First-principles data

Sc2Ge (space group Pmma) was studied in DFT (r2SCAN), where its atomic volume equals 20.8 Å3/atom.
VO (space group Pmmn) (double counting: following, bands: r2scan, kelvin: 600) was studied in r2SCAN+DMFT at 600 K, paramagnetic, where its calculated energy gap of the paramagnetic state from dynamical mean-field theory equals 2.5 eV, its largest long-time local moment (z component, paramagnetic DMFT) equals 2.90 μB and its max. local √⟨m_z²⟩ (DMFT) equals 2.94 μB.
Within DFT (r2SCAN), KCN (space group C2) is found to have an atomic volume of 18.3 Å3/atom.
ZrMoO4 (space group I4_1md) was studied in DFT (r2SCAN), where its maximum magnetic moment on an individual atom equals 1.13 μB, its magnetic polarization J equals 0.32 T, its abs((N_↑ − N_↓)/(N_↑ + N_↓)) at EF equals 100 % and its energy by which FM order is favored over the best competing order equals 19 meV per magnetic atom.
CuIrO2 (space group R-3m) was studied in DFT (r2SCAN), where its mass density equals 9.78 g/cm^3, its energy relative to competing phases equals 179 meV per atom and its cohesion energy equals 4.74 eV atom⁻¹.
Mo3Fe2SiC (space group Fd-3m) was studied in DFT (r2SCAN), where its calculated band gap equals 0.00 eV.
tetragonal CsN3 (space group I4/mcm) was studied in r2SCAN, Reuss's bound at 300 K, where its BR (300 K, r2SCAN) equals 14.3 GPa. When it is measured, the bulk modulus is 18 GPa (powder, 295 K, synchrotron XRD in a diamond anvil cell).
Bi2CuGaO6 (space group R3) was studied in hybrid DFT (HSE06), where its calculated band gap equals 1.46 eV.
Within DFT (r2SCAN), FeNiSi4 (space group P4/mmm) is found to have a net magnetic moment μ of 0.00 Bohr magnetons per atom.
Within DFT (r2SCAN), Ba2Ge (space group Pnma) is found to have an atomic volume of 39.0 Å3/atom. As measured, Ba2Ge (Pnma) has a volume of 38.42 Å³/atom (diffraction).
Within DFT (r2SCAN), W2RuSi3 (space group P2_1) is found to have an energy relative to competing phases of 64 meV per atom and a DOS at EF of 0.42 per eV per atom.
Within DFT (r2SCAN), NbMnAuSnSi (space group P2_1/m) is found to have an atomic volume of 18.0 Å3/atom.
Ag4AlVO6 (space group Pmn21) was studied in DFT (r2SCAN), where its atomic volume equals 14.4 Å3/atom.
Within r2SCAN+rVV10, a (100) slab of NaHgAs (space group Pnma) is found to have a surface energy per unit area of 0.43 J/m².
NiCoSnO5 (space group Cc) was studied in r2SCAN+U+rVV10 (remark: the magnetic order is undecided), where its net magnetic moment μ equals 0.00 Bohr magnetons per atom.
AgMo6Te6 (space group C2/m) was studied in r2SCAN+rVV10, where its modulus of elasticity in shear equals 18 GPa and its elastic modulus (E) equals 46 GPa.